Calculated properties

Q: What does r2SCAN give for NaYb(CO3)2 in Pmc2_1?
A: The average Bader volume of Na is 7.4 Å3, the average Bader volume of Yb is 12.4 Å3, the average Bader volume of C is 3.2 Å3 and the average Bader volume of O is 13.5 Å3.

Task: estimate the r2SCAN result for HfPdSn in P6_3mc.
Answer: average volume per atom 20.0 Å3/atom
When HfPdSn (F-43m) is measured, the volume is 20.83 Å³/atom (diffraction).

Task: estimate the r²SCAN shifted to the HSE06 gap result for SnTaNbO6 in Cm.
Answer: direct absorption onset at α = 1 μm⁻¹ 3.61 eV, theoretical excess of the optical onset over the energy gap 0.50 eV, direct absorption onset at α = 10 μm⁻¹ 3.68 eV, linear absorption coefficient (direct transitions, 589 nm) 0.00 per μm and ideal solar cell efficiency η (thickness L = 0.5 μm, direct absorption) 0.7 %

Q: What does r2SCAN give for NiPd6Cu in C2/m?
A: The shortest Ni–Pd distance is 2.67 angstrom, the closest Pd–Pd contact distance is 2.69 angstrom and the shortest Pd–Cu distance is 2.70 angstrom.